DFT results

At the r2SCAN level, C-type gadolinium sesquioxide shows a calculated minimum direct band gap of 4.06 eV. Experimentally, Gd2O3 (C2/m) has an optical gap of 5.1 eV (roughly, at an unstated temperature, by electron energy-loss spectroscopy, on a thinned polycrystal).
At the rev-vdW-DF2 level, SO3Cl2 (P21) shows a calculated minimum direct band gap of 2.82 eV.